Calculated properties

WC predicts that SnPb₂Si₃C₄Ge₂ (P1, #1) has a mean density of states in a window of roughly ±0.4 eV centred on EF of 0.265 states/eV per atom.

r2SCAN predicts that the (112̄0) surface plane of InAlNSb (P3m1, #156) (5.8 Å slab) has a surface formation energy of 0.40 J m-2.

r2SCAN predicts that gallium at the germanium position in perovskite-type CdGeO₃ (sublattice concentration 1/8) has a substitutional energy of 0.95 eV.

r2SCAN gives aluminum at the lead position in dugganite-type Pb₃Zn₃V₂TeO₁₄ (sublattice concentration 1/6) a net spin magnetization integrated over the cell of 1 μ_B and a maximum local spin moment of 0.153 μ_B.

r2SCAN predicts that lithium at the zirconium position in cubic perovskite BaZrO₃ (sublattice concentration 1/8) (remark: doubtful: the moment doesn't fit the electron count, so bands are partly filled on this k-mesh) has a net spin magnetization integrated over the cell of 2.85 μ_B and a maximum local spin moment of 0.373 μ_B.

PBEsol gives Be6Mn8Si6O24SeS (P23) (remark: not the ground state; doubtful) a directional harmonic mean hole mass ⟨1/mh*⟩⁻¹ of 6.197 m₀.

HSE06 gives a (100) slab of MgNi₂Si₂ (~11 Å thick, indexed on the ordered crystal's axes, outermost Mg replaced by Sc) a work function φ of 4.55 eV.

PBEsol predicts that RbLiCuAs (P2₁/m, #11) (remark: doubtful) has a static k value of 16.1.

TM gives a neutral hydrogen interstitial in YRuPdSi₂ (I4̄m2, #119) (25-atom supercell) a mean density of states in a window of roughly ±0.4 eV centred on EF of 0.428 states/eV per atom.

vdW-DF2 gives silver at the magnesium position in MgMnAu₂ (P4/mmm, #123) (sublattice concentration 1/8) a mean density of states in a window of roughly ±0.4 eV centred on EF of 0.488 states/eV per atom, a spin polarization near the Fermi level of -35.86 %, a net spin magnetization integrated over the cell of 31.37 μ_B and a maximum local spin moment of 3.740 μ_B.

optB86b-vdW gives a neutral Ir vacancy (next to 12 Ir) in RuIr7 (Fm-3m) (32-atom cell, Ir-rich) (remark: doubtful: it includes the strain energy of another functional's geometry) an E_form of 1.85 eV.

HSE06 predicts that RbCuO₂ (Cmcm, #63) has a computed band gap of 3.05 eV.

PBEsol gives BeZn₃Te₃S (R3m, #160) a directional harmonic mean hole mass ⟨1/mh*⟩⁻¹ of 0.299 m₀, a modulus of rigidity (Hill average) of 28.83 GPa, a Young's modulus (Voigt–Reuss–Hill average) of 74.13 GPa, a highest phonon frequency at q = 0 for the cell used in the calculation of 445.6 cm-1, a mixing enthalpy with respect to P4̄3m BeZn₃Te₄ and P4̄3m BeZn₃S₄ of 47.37 meV atom⁻¹ and a polycrystalline Poisson's ratio ν (Hill average) of 0.286.

mBEEF predicts that Zr₂N₂S (P3̄m1, #164) has a computed band gap of 1.01 eV. In experiments on Zr2N2S (P63/mmc), the optical gap is 2.9 eV (film, nanostructure, 99 nm, ellipsometry).

r2SCAN gives Y3Ag2Al (P4/mmm) a mean density of states in a window of roughly ±0.4 eV centred on EF of 0.618 states/eV per atom.

r2SCAN predicts that Na₅HCl₂F₂ (C2/m, #12) has an electron effective mass m* of 0.74 m₀.

MACE-MPA-0 (machine-learned potential) predicts that KRbSn₂S₂O (C2/m, #12) (remark: doubtful: it relaxed to a cell whose proportions differ from the given one's by over 8%) has a S-wave velocity of the polycrystalline material of 1.605 km/s and a Debye temperature ΘD from the average sound velocity of 167.2 K.

r2SCAN predicts that MgZr4Zn (P4/mmm) (remark: doubtful: it relaxed to a cell whose proportions differ from the given one's by over 8%) has a lowest zone-centre optic mode frequency (negative when imaginary) of 79.94 cm-1.

r2SCAN gives a neutral native germanium interstitial in Sn₂Ge₁₃Si (Cm, #8) (32-atom cell, chemical potentials of the pure elements) an E_form of 3.55 eV.

LDA gives the (112̄0) surface plane of WMoAl₂N₄ (P3m1, #156) (7.5 Å slab) (remark: doubtful: it includes the strain energy of another functional's geometry) a surface formation energy of 1.95 J m-2.

BEEF-vdW gives selenium at the sulfur position (5-fold site) in RbUCuS₃ (Cmcm, #63) (sublattice concentration 1/18) a mean density of states in a window of roughly ±0.4 eV centred on EF of 0.642 states/eV per atom, a spin polarization near the Fermi level of 99.63 %, a net spin magnetization integrated over the cell of 12 μ_B and a maximum local spin moment of 2.065 μ_B.

PBEsol gives the (100) surface of YSc4AlN6 (C2/m) (4.7 Å film) (remark: doubtful: the cell's symmetry or starting geometry may have kept it from a lower structure) a surface formation energy of 3.13 J m-2.

HSE03 predicts that Ti₅MoC₄Si₂ (P3m1, #156) has a mean density of states in a window of roughly ±0.4 eV centred on EF of 0.258 states/eV per atom.

HSE06 gives the (100) surface plane of Cu₂Ge₃O₈ (C2/m, #12) (9.6 Å slab) (remark: not the ground state) a CBM depth below vacuum of 4.61 eV.